Calculated properties

1. SnBr2 (space group Pnma): rev-vdW-DF2 mean electron effective mass 0.53 electron masses
2. Ti2ZrPb3O9 (space group Pm), +2.4% uniaxial strain along [001]: PET-MAD-S 1.6 (machine-learned potential) energy relative to the unstrained cell 2.959 meV/atom, uniaxial stress, positive in tension 2.623 GPa
3. Ba4SbTe2I (space group Cmme): PBEsol+D3(BJ) (remark: doubtful: it includes the strain energy of another functional's geometry) formation energy -1.6 eV per atom
4. AuPd2Ca4 (space group R-3m): r²SCAN formation energy -0.6 eV per atom
5. Cr2VTiN4 (space group Pmmm), at 6 GPa: PBEsol+SOC (remark: doubtful) density of states within about 0.2 eV of the Fermi level 0.492 states/eV per atom, largest spin moment on one atom 2.335 μB, largest orbital moment on one atom, in size 0.023 μB
6. Co4Si (space group I4/m), spins alternating (001) planes: PBEsol+SOC (remark: doubtful: it includes the strain energy of another functional's geometry) energy relative to the ferromagnetic start -11.19 meV per Co atom
7. WMoRuNi (space group Pmm2): DFT-LDA density of states within about 0.2 eV of the Fermi level 0.962 states/eV per atom, mean Fermi velocity 3.447 10⁵ m/s
8. Ni4PdPtFe2 (space group Pmm2): DFT-LDA net magnetic moment 1.2 μB per atom
9. ordered Ba0.5Sr0.5AuSH (space group P4mm): r²SCAN hole mass (harmonic mean over directions) 0.950 m_e
10. MgAu8 (space group I4/mmm), on the lattice of MgPt8: SCAN+rVV10 density of states within about 0.2 eV of the Fermi level 0.295 states/eV per atom
11. CdCoO2 (space group P4/nmm): SevenNet-l3i5 (machine-learned potential) (remark: not the ground state) shear modulus (Hill average) 38.57 GPa, Young's modulus (Hill average) 106.4 GPa, elastic constant C11 197.7 GPa, elastic constant C12 126.2 GPa, elastic constant C13 116.3 GPa, elastic constant C33 209.0 GPa
12. Ni2Co3Ir (space group Amm2): HSE12s (remark: doubtful: the cell isn't fully relaxed) net magnetic moment 1.6 μB per atom
13. Hg3GeO4 (space group P1), -0.75% biaxial strain in the (100) plane: DFT-LDA mean electron effective mass 0.58 electron masses
14. NbInF8 (space group Amm2): HSE06+D3 calculated band gap 6.0 eV
15. TlSbTe2 (space group R3m): PET-OMat-S (machine-learned potential) formation energy -0.2 eV per atom
16. In3Cu12Fe (space group P4/mmm), +4.5% uniaxial strain along [100]: r²SCAN net magnetic moment 0.2 μB per atom
17. Ni2Pt4PdMnFe4 (space group P4mm): HSE12s net magnetic moment 1.7 μB per atom
18. CrMg4STe4 (space group I-4): PET-OMat-S (machine-learned potential) (remark: doubtful: it relaxed to a cell whose proportions differ from the given one's by over 8%) shear modulus (Hill average) 8.05 GPa, Young's modulus (Hill average) 22.55 GPa, elastic constant C11 45.00 GPa, elastic constant C12 33.69 GPa, elastic constant C13 35.70 GPa, elastic constant C33 43.01 GPa
19. CuAg3S2 (space group I4_1/a): GGA-PBEsol onset of strong absorption (10 per μm) 1.685 eV, reflectance at 589 nm 41.62 %, refractive index at 589 nm 4.135, extinction coefficient at 589 nm 1.402, refractive index at 193 nm 1.731, extinction coefficient at 193 nm 1.730
20. In2Ag2Au7 (space group C2/m), +0.5% uniaxial strain along [001]: GGA-PBEsol density of states within about 0.4 eV of the Fermi level 0.312 states/eV per atom
21. SnPb2SrTe4 (space group P4/mmm), +1.5% shear strain between [110] and [001]: HSE calculated smallest direct gap 1.218 eV, hole mass (harmonic mean over directions) 0.177 m_e
22. Pb5Au2 (space group R-3m), at 1.5 GPa: HSE density of states within about 0.2 eV of the Fermi level 0.411 states/eV per atom
23. TiO2 (space group P6_3/mmc): GGA-PBEsol volume 24 Å³ per atom [measured: TiO2 (P42/mnm): volume 10.41 Å³/atom (diffraction)]
24. PtNi2 (space group P-3m1): WC formation energy 0.0 eV per atom